Simulation summary

At the r2SCAN+U+rVV10 level, FeSb<sub>3</sub>O<sub>6</sub> (space group P2<sub>1</sub>/c) shows an enthalpy of formation of -1.5 eV atom⁻¹.

According to r2SCAN+rVV10, GaCl<sub>2</sub>F (space group P-1) has a ρ of 3.21 g/cm3, an energy above the lowest-energy combination of other phases of 41 meV atom⁻¹ and a cohesive energy (E<sub>coh</sub>) of 3.49 eV atom⁻¹.

According to DFT-HSE06, Cs<sub>2</sub>AgVS<sub>4</sub> (space group Fddd) has a calculated direct gap E<sub>g</sub>^dir of 2.65 eV, a ρ of 3.55 g/cm3 and an energy above the lowest-energy combination of other phases of -34 meV atom⁻¹.

At the DFT-r2SCAN level, La<sub>2</sub>PdIrO<sub>6</sub> (space group P2<sub>1</sub>/m) shows a magnetization M of 0.0 μB per atom.

At the DFT-r2SCAN level, CdGa<sub>2</sub>O<sub>2</sub> (space group P-3m1) shows an atomic volume of 16 A^3/atom.

At the DFT-r2SCAN level, TiCr<sub>2</sub>Ir<sub>3</sub> (space group P2/c) shows an enthalpy of formation of -0.5 eV atom⁻¹.

At the DFT-r2SCAN level, a (21-30)-oriented surface of D019 Fe<sub>3</sub>Ga shows a workfunction of 4.3 eV.

At the DFT-HSE06 level, Ac<sub>4</sub>Ni<sub>3</sub>Pt<sub>2</sub>Hf<sub>5</sub>Ge<sub>4</sub>As<sub>2</sub>F<sub>10</sub> (space group R3m) shows a magnetization M of 0.0 μB per atom.

At the DFT-r2SCAN level, a (211)-oriented surface of ScAu<sub>2</sub>Zn (space group Fm-3m) shows a workfunction of 4.0 eV.

At the r2SCAN+rVV10 level, a (100)-oriented surface of Cs<sub>2</sub>BaSnTe<sub>4</sub> (space group I-42m) (remark: perhaps lowered by a distortion) shows a surface energy of 0.3 J/m2.

At the r2SCAN+U+rVV10 level, BiTiSiO<sub>5</sub> (space group P2<sub>1</sub>2<sub>1</sub>2<sub>1</sub>) shows a ρ of 6.17 g/cm3 and an energy above the lowest-energy combination of other phases of 133 meV atom⁻¹.

According to r2SCAN+U+rVV10, hohmannite (Fe<sub>2</sub>O(SO<sub>4</sub>)<sub>2</sub>·8H<sub>2</sub>O) has an atomic volume of 9 A^3/atom. Measurements on it find a volume of 9.30 Å³/atom (diffraction).